| compound | symmetry | system | method | computed direct band gap [eV] | observed |
|---|---|---|---|---|---|
| monoclinic Al2GaInN4 | Pm | +1.5% uniaxial strain along [100] | HSE06@PBE | 2.736 | - |
| beta-ReCl4 | - | - | PBE+D3(BJ) | 0.344 | - |
| orthorhombic GeF2 | Pnma | -1.5% uniaxial strain along [010] | vdW-DF | 4.505 | - |
| hexagonal GeHfO4 | P63mc | - | LDA | 4.503 | - |
| Ba2CaZr3O9 | Cmmm | on the lattice of Ba2CaTi3O9 | LDA | 3.228 | - |
| CsLaAsCl | R3m | - | PBEsol | 1.510 | - |
| cubic TaInSr2O6 | Fm-3m | - | LDA | 3.905 | TaInSr2O6 (P21/c): band gap = 3.84 eV (powder, diffuse reflectance) |
| InTe | - | 2D slab, -2% biaxial strain in its plane | LDA | 1.885 | - |
| tetragonal HfBa2O4 | I4/mmm | at 4 GPa | TASK | 4.981 | - |
| rhombohedral In3B2N5 | R3m | - | HSE06 | 1.381 | - |
| monoclinic Si3Ge3N8 | Pm | -2.25% biaxial strain in the (001) plane, other dimensions held | PBE0@PBE | 6.028 | - |
| ZrO2 | P42/nmc | - | rSCAN | 4.715 | ZrO2 (tetragonal, P42/nmc): smallest direct gap = 5.87 eV (film, nanostructure, 5 nm layers in Al2O3 nanolaminate, Al2O3 absorption subtracted, optical transmission and reflection) |
| Hg6Si2O7 | C2/m | +1% uniaxial strain along [010], other dimensions held | PBE | 1.820 | - |
| CaPbZr2O6 | Pmm2 | - | HSE06@PBE | 4.623 | - |
| monoclinic AlScIn2N4 | Cm | - | r²SCAN+rVV10 | 1.815 | - |
| monoclinic Mg3Al3InSc2O12 | Cm | +1.5% biaxial strain in the (001) plane | B3LYP | 5.774 | - |
| tetragonal SnPbO3 | P4mm | - | HSE06 | 3.833 | SnPbO3 (Fd-3m): band gap = 2.8 eV (powder, UV-vis diffuse reflectance) |
| monoclinic AlGa2LuO6 | Cm | - | HSE06@PBE | 5.075 | - |
| sinoite (Si2N2O) | - | at 4 GPa | SCAN | 5.900 | - |
| cubic VInSr2O6 | Fm-3m | +1.5% shear strain between [110] and [001] | r2SCAN | 2.047 | - |
| orthorhombic SnCu2BaSe4 | Ama2 | - | PBE | 0.432 | band gap = 1.72 eV (orthorhombic) |
| GaSe | - | 2D slab, +1.6% uniaxial strain along a shortest lattice vector, other dimensions held | HSEsol | 2.890 | - |
| tetragonal NaTlI2 | P4/mmm | - | PBEsol | 2.310 | - |
| CaTiO3 | Amm2 | - | MS2 | 2.877 | CaTiO3 (orthorhombic perovskite, Pnma): smallest direct gap = 3.5 eV (Gamma-Gamma, approximate) |
| rocksalt AgBr | Fm-3m | - | HSE06 | 4.007 | AgBr (phase not stated): smallest direct gap = 4.44 eV (4.2 K, exciton peak plus binding energy, optical absorption) |
| hexagonal BN | - | - | LDA | 3.443 | BN (hexagonal (layered), P63/mmc): smallest direct gap = 6.42 eV (film, 300 K, photocurrent excitation spectroscopy) |
| KF | Fm-3m | - | PBE0 | 9.022 | band gap = 10.5 eV |
| hexagonal YCs2AsSe | P-6m2 | +1% biaxial strain in the (0001) plane | PBE | 0.231 | - |
| ZrAsBr | - | 2D slab, +1.2% uniaxial strain in its plane, at right angles to a shortest lattice vector | GLLB-SC | 2.843 | - |
| monoclinic Sn2OF5 | C2/m | - | PBEsol | 2.416 | - |
| BC2P | P2221 | -3.6% uniaxial strain along [100] | GW (G0W0 from PBE) | 1.498 | - |
| beta-BiI | - | +1% biaxial strain in the (100) plane | GLLB-SC | 1.130 | BiI (C2/m): band gap = 0.14 eV (ARPES on cleaved) |